Compound; Space group; Case; Method; Remark; Result; measured
AlB4N3As2; Cm; at 3 GPa; GW (G₀W₀@PBEsol); -; calculated direct band gap 1.606 eV; -
TiO2; I41/amd; on the lattice of HfO2; PBE; without LO-TO splitting; maximum zone-center phonon frequency (no LO-TO splitting) 464 1/cm; unstrained TiO2 (rutile, P42/mnm): highest zone-centre phonon 826 cm⁻¹ (Raman-active B2g mode)
MoHfN₂Cl₂; -; two-dimensional structure; PBE; -; density of electronic states g(E) within roughly 0.2 eV on either side of the Fermi level 0.342 states/eV per atom; -
Ni7Ru; Im-3m; on the lattice of Fe7Ru; LDA; -; magnetic moment 0.00 μB per atom; -
TaSi4C5; P3m1; -0.75% biaxial strain in the (0001) plane; r2SCAN; -; mean atomic volume 11.0 A^3/atom; -
MgGeNBi; P3m1; -; MACE-MPA-0 (machine-learned potential); -; mean atomic volume 22.6 A^3/atom; -
ZnLi₂OSe; P4/mmm; +1.2% [100] uniaxial strain; PBE+U; -; calculated direct band gap 0.377 eV; -
RuTiBa₂O₆; P4/mmm; -1% equibiaxial strain in (001); PBEsol; -; "density of electronic states g(E) within roughly 0.2 eV on either side of the Fermi level 0.369 states/eV per atom; spin polarization around the Fermi energy 10.96 %; largest on-site spin moment 0.188 Bohr magnetons; energy relative to the unstrained structure 3.314 meV per atom; mean in-plane stress σ∥ (positive = tensile) -3.840 GPa"; -
SnIn₂MgO₆; P6̄m2; -; MACE-MPA-0 (machine-learned potential); -; K0 139 GPa; -
In₃Au₂; C2/m; -; PBEsol; -; ⟨d⟩ from the Au site to its 6 NNs 2.802 Å; -
In2GaAlO6; P-6m2; -3% biaxial strain in the (0001) plane; PBE; -; low-frequency dielectric constant 11.8; -
NbCo2Al; P4/mmm; -; PBEsol; -; magnetic moment 0.37 μB per atom; NbCo2Al (Fm-3m): saturation moment per atom 0.338 μB (at 4.2 or 5 K)
CoMnSe; F4̄3m; using the MnCoTe cell parameters; SevenNet-l3i5 (machine-learned potential); -; lowest q = 0 optical phonon frequency ν_opt (minus sign if imaginary) 105.2 1/cm; -
Cd₂MgS₃; P6₃mc; -; PBE; -; hole eff. mass (directional harmonic avg.) 0.468 m_0; -
TiZrMg₂O₆; P4/mmm; -; SevenNet-l3i5 (machine-learned potential); -; lowest q = 0 optical phonon frequency ν_opt (minus sign if imaginary) -307.1 1/cm; -
Zn₃Be₂S₄Se; R3m; -; PET-MAD-S 1.6 (machine-learned potential); -; mean atomic volume 18.1 A^3/atom; -
Sb3Al3P5As; P3m1; -; HSE06; -; calculated energy band gap 0.00 eV; -
BiSbTe₄; P6̄m2; -; PBEsol; -; density of electronic states g(E) within roughly 0.2 eV on either side of the Fermi level 0.715 states/eV per atom; -
FeCrMnO₄; Imma; -; PBE+U; -; magnetic moment 0.43 μB per atom; FeCrMnO4 (spinel, Fd-3m): saturation moment per atom 0.0357 μB (4 K)
Hf2ZrTiO8; Pmm2; at 1.5 GPa; PET-OMAD-S+D3(BJ) (machine-learned potential); -; mean atomic volume 10.4 A^3/atom; -
In3AlN4; R3m; +0.8% biaxial strain in the (0001) plane; PBE; -; mean atomic volume 14.9 A^3/atom; -
zinc-blende InP; F4̄3m; -; r2SCAN; without LO-TO splitting; maximum zone-center phonon frequency (no LO-TO splitting) 296 1/cm; highest zone-centre phonon 308.2 cm⁻¹ (zincblende, 4.2 K, quoted from earlier work)
LaYAl2O6; I-42m; +1.6% biaxial strain in the (001) plane; PET-OMat-S (machine-learned potential); -; mean atomic volume 11.0 A^3/atom; -
W2Al; P42/mnm; -; PBE; without LO-TO splitting; maximum zone-center phonon frequency (no LO-TO splitting) 457 1/cm; -
AlGa₂BSb₄; R3m; -; PBEsol; -; "theoretical density 5.297 g/cm^3; average nearest-neighbour interatomic distance 2.508 Å; lattice parameter a 4.176 Å; lattice constant c 41.36 Å; mean first-shell distance at the Sb site 2.564 Å"; -
AlTaN; P4/nmm; -; PBEsol; -; density of electronic states g(E) within roughly 0.2 eV on either side of the Fermi level 0.360 states/eV per atom; -
CoPdSi2; P21; +2% biaxial strain in the (100) plane; r2SCAN; -; "density of electronic states g(E) within roughly 0.2 eV on either side of the Fermi level 0.406 states/eV per atom; energy relative to the unstrained structure 6.554 meV per atom; mean in-plane stress σ∥ (positive = tensile) 4.189 GPa"; -
GaAlPAs; R3m; -; PBEsol; -; formation energy -0.41 eV/atom; -
beta-Ge3N4; P63/m; -1.2% biaxial strain in the (0001) plane; PBEsol; -; "energy relative to the unstrained structure 4.565 meV per atom; mean in-plane stress σ∥ (positive = tensile) -4.978 GPa"; -
NbTiCSi; R3m; -; PBE; -; formation energy -0.61 eV/atom; -
ordered CoGe₀.₅Si₀.₅; P2₁; +2.4% [001] uniaxial strain; PET-MAD-S 1.6+D3(BJ) (machine-learned potential); -; "energy relative to the unstrained structure 4.655 meV per atom; longitudinal stress in uniaxial tension (+) or compression (−) 5.357 GPa"; -
CrMg₂SeO₈; Amm2; -; PBE; doubtful; electron effective mass m* 3.04 m_0; -